Task: estimate the LDA result for Cl at the S position in alpha-SnS (under +2.4% of biaxial strain in the (100) plane, 1 in 16) (remark: doubtful: it includes the strain energy of another functional's geometry).
Answer: substitution energy E_sub -0.03 eV

Task: estimate the LDA result for a neutral vacant Zr site (site 2 of 2) in ordered Hf₀.₂₅Zr₀.₇₅O₂ in #111 (24-atom cell, from the pure elements) (remark: doubtful: it includes the strain energy of another functional's geometry).
Answer: formation energy 17.59 eV

Task: estimate the PBE+D3(BJ) result for a freestanding sheet of S1 Se1 Zr1 in #164 (2 layers).
Answer: E_vac − E_CBM 5.75 eV

Task: estimate the PBE0@PBE result for the (010) surface of Cd2 S1 Te2 Zn1 in #8 (8.8 Å film).
Answer: calculated E_gap 3.05 eV

Task: estimate the GGA-PBEsol result for ordered Hf₀.₅Zr₀.₂₅Ti₀.₂₅O₂ in #82.
Answer: theoretical density 8.039 g cm⁻³, mean nearest-neighbour distance 1.972 Å, a-axis length 4.999 Å, lattice parameter c 10.32 Å, mean nearest-neighbour (NN) distance of zirconium for a coordination number of 4 2.051 Å and mean nearest-neighbour (NN) distance of titanium for a coordination number of 4 1.854 Å

Q: What does rev-vdW-DF2 give for Hf3SSe3Te2 in Cm?
A: The mean atomic volume is 26.2 Å^3/atom.

Q: What does GGA-PBEsol give for CuAu-ordered AgInSe₂?
A: The mean atomic volume is 27.3 Å^3/atom.
As measured, AgInSe2 (I-42d) has a volume of 27.27 Å³/atom (diffraction).

Task: estimate the r2SCAN+D4 result for ordered CdS₀.₅Se₀.₃₇₅Te₀.₁₂₅ in #6.
Answer: calculated E_gap 0.66 eV

Q: What does PET-OMat-S (machine-learned potential) give for the (110) surface of zinc-blende CdO (5.5 Å film)?
A: The surface formation energy is 0.73 J/m^2.
When CdO (Fm-3m) is measured, the mean surface energy is 0.5 J/m² (rough surface enthalpy from heat of dissolution of powder, heat of solution calorimetry).

Task: estimate the GGA-PBEsol result for Zr4NbC3N2 in Imm2.
Answer: electronic density of states near the Fermi level (within about 0.4 eV) 0.290 states/eV per atom

Q: What does GGA-PBE give for cristobalite-type AlPO4 in I-4?
A: The calculated E_gap is 5.67 eV.
In the lab, AlPO4 (phase not stated) shows an optical gap of 8.1 eV.

Q: What does MS2 give for Al1 Cu1 Te2 in #166?
A: The electronic density of states near the Fermi level (within about 0.4 eV) is 0.373 states/eV per atom.